Computed values

[HSE06+D3] HP1-SiS₂ [P2₁/c], external pressure of 2 GPa (remark: without LO-TO splitting): top optical phonon = 621 cm⁻¹ [lab value: SiS2 (bulk chain structure of edge-sharing tetrahedra, Ibam) at ambient pressure: highest zone-centre phonon = 630 cm⁻¹ (Raman)]